Benchmark for HoH2 (Fm-3m)

Formation energy: calculated: r2SCAN -0.802 eV/atom | experiment: -51.7 kcal/mol, or -0.747 eV/atom (formation enthalpy, 298 K); -226 kJ/mol, or -0.781 eV/atom (formation enthalpy)
Density: calculated: r2SCAN 8.17 g/cm³ | experiment: 8.04 g/cm³ (fluorite)
Volume: calculated: r2SCAN 11.31 Å³/atom | experiment: 11.48 Å³/atom (diffraction)